zincblende CdS (space group F4̄3m, #216)
functional: DFT (LDA)
theoretical band gap: 1.1 eV
lab value: band gap = 2.42 eV (sphalerite, 298 K)

TaIrCo₂ (space group P4/mmm, #123), +2.25% shear strain between [110] and [001]
functional: DFT-PBEsol
N(E) within ~0.2 eV of EF: 0.826 states/eV per atom
Fermi velocity averaged over the Fermi surface: 3.048 10⁵ m/s
elastic strain energy: 4.150 meV per atom
σ_shear: 4.656 GPa

HfZrWMo3 (space group R3m)
functional: DFT-PBEsol
remark: without LO-TO splitting
highest-frequency Γ mode without LO–TO splitting: 329 cm⁻¹

β-GaS, -1.5% biaxial strain in the (0001) plane
functional: MACE-MPA-0+D3(BJ) (machine-learned potential)
mean atomic volume: 21 Å³/atom
lab value: unstrained GaS (P63/mmc): volume = 21.57 Å³/atom (diffraction)

CoAgAl2 (space group P4/mmm)
functional: rVV10
remark: without LO-TO splitting
highest-frequency Γ mode without LO–TO splitting: 341 cm⁻¹

TiPtAl₂ (space group Fm3̄m, #225)
functional: DFT-r2SCAN
magnetization M: 0.6 μ_B/atom

SiO₂ (space group Pna2₁, #33), +1.6% uniaxial strain along [001]
functional: HSE06@PBE
theoretical minimum direct band gap: 7.487 eV
lab value: unstrained SiO2 (P42/mnm): optical gap = 8.75 eV (single crystal, 290 K, optical absorption threshold)

Cs₂PbSnCl₆ (space group P4/m, #83), -3% uniaxial strain along [110], other dimensions held
functional: DFT-PBE
theoretical minimum direct band gap: 1.580 eV

21R-SiC, +1% uniaxial strain along [0001], other dimensions held
functional: DFT-PBEsol
theoretical band gap: 1.7 eV
lab value: unstrained SiC (21R, R3m): band gap = 2.86 eV (exciton energy gap, at 4.2 or 6 K)

In₂GaPAs₂ (space group P3m1, #156), +3% uniaxial strain along [0001]
functional: DFT-PBE
elastic strain energy: 7.369 meV per atom
applied uniaxial stress (σ > 0 for tension): 2.889 GPa

cubic SrTiO3 (space group Pm-3m)
functional: PW91
theoretical minimum direct band gap: 2.230 eV
lab value: smallest direct gap = 3.75 eV (cubic perovskite)

Mg₂Zn₄S₃Se₃ (space group P3m1, #156)
functional: PET-MAD-S 1.6 (machine-learned potential)
remark: without LO-TO splitting
highest-frequency Γ mode without LO–TO splitting: 389 cm⁻¹

Si₇C (space group P3m1, #156)
functional: DFT-PBE
lattice parameter a: 3.678 Å
c: 12.21 Å
theoretical density: 2.421 g/cm³
mean nearest-neighbor separation: 2.191 Å
shortest center-to-vertex distance in the C coordination polyhedron: 1.918 Å
longest C bond length in the first coordination shell: 1.918 Å

PbZnS₂ (space group R3m, #160)
functional: vdW-DF-cx
mean atomic volume: 26 Å³/atom

LiCo₂O₄ (space group Imma, #74)
functional: DFT-PBEsol
remark: not the ground state
N(E) within ~0.4 eV of EF: 0.673 states/eV per atom
spin polarization near the Fermi level: 7.44 %

Li2FeCoO4 (space group P2/m)
functional: AM05
N(E) within ~0.2 eV of EF: 0.457 states/eV per atom
spin polarization near the Fermi level: -11.35 %
largest local spin magnetic moment μ_spin: 3.667 μB

Ru5Rh (space group C2/m), +2.4% biaxial strain in the (001) plane
functional: DFT-PBEsol
N(E) within ~0.2 eV of EF: 1.095 states/eV per atom
elastic strain energy: 32.57 meV per atom
mean in-plane stress (negative in compression): 15.89 GPa

ordered In₀.₅Sc₀.₅N (space group P3m1, #156)
functional: PBE0
theoretical minimum direct band gap: 2.971 eV

RuCo₂Cu (space group Cm, #8), -3% biaxial strain in the (100) plane
functional: DFT-PBE
lattice parameter a: 8.761 Å
unit-cell parameter b: 2.472 Å
c: 4.334 Å
theoretical density: 10.17 g/cm³
mean nearest-neighbor separation: 2.472 Å
shortest center-to-vertex distance in the Cu coordination polyhedron: 2.471 Å

ordered W₀.₂₅Mo₀.₇₅N (space group P6₃mc, #186), +1% biaxial strain in the (0001) plane
functional: PET-MAD-S 1.6 (machine-learned potential)
mean atomic volume: 10 Å³/atom

GeSiO4 (space group P321)
functional: DFT-PBEsol
conduction-band effective mass: 0.57 mₑ

wurtzite CuCl, +1.6% uniaxial strain along [1-100]
functional: DFT (LDA)
hole conductivity effective mass (directional harmonic mean): 0.681 mₑ
lab value: unstrained CuCl (F-43m): hole mass = 2.01 m_e (from emission band temperature shift, exciton-electron collision emission)

Ca₆Bi₃Br₂Cl (space group P31m, #157)
functional: DFT-PBEsol
mean atomic volume: 36 Å³/atom

Ti₂NiSi₆ (space group Immm, #71)
functional: SevenNet-l3i5 (machine-learned potential)
remark: doubtful: it relaxed to a cell whose proportions differ from the given one's by over 8%
lowest zone-center optical phonon frequency (negative if imaginary): 84.40 cm⁻¹

YSc7N8 (space group P4/mmm)
functional: DFT (LDA)
mean atomic volume: 11 Å³/atom

Ba₄P₂FCl (space group C2/m, #12)
functional: PET-MAD-S 1.6 (machine-learned potential)
B0: 29 GPa

TaW4Ru3 (space group P4/mmm)
functional: DFT-PBEsol
N(E) within ~0.2 eV of EF: 0.884 states/eV per atom

ordered Cd₀.₂₅Zn₀.₇₅O (space group Cm, #8), +2% uniaxial strain along [100], other dimensions held
functional: HSE06@PBE
theoretical band gap: 1.8 eV
lab value: Cd0.25Zn0.75O (alloy, P63mc): band gap = 2.46 eV (film, near-band-edge luminescence)

ordered Ge₀.₂₅Si₀.₇₅C (space group P3m1, #156)
functional: DFT-PBEsol
lattice parameter a: 3.115 Å
c: 10.20 Å
theoretical density: 3.973 g/cm³
mean nearest-neighbor separation: 1.894 Å
shortest center-to-vertex distance in the C coordination polyhedron: 1.875 Å
longest C bond length in the first coordination shell: 1.990 Å

TiGeSiN₄ (space group Pm, #6)
functional: PET-OMAD-S+D3(BJ) (machine-learned potential)
lowest zone-center optical phonon frequency (negative if imaginary): 97.82 cm⁻¹

CaTa₂O₆ (space group P4₂/mnm, #136)
functional: PBE+U
theoretical band gap: 2.7 eV
lab value: CaTa2O6 (phase not stated): band gap = 4.0 eV

Zn₂GeS₃ (space group P3m1, #156)
functional: DFT (LDA)
theoretical band gap: 0.6 eV